First-principles data

| Crystal | Case | Method | Theoretical smallest direct gap [eV] | measured |
|---|---|---|---|---|
| delta-GaSe | under +1.5% shear between [1-100] and [11-20] | GAM | 1.095 | GaSe (P63mc): band gap 2.3 eV (film, 3 layers, 77 K, scanning tunnelling spectroscopy) |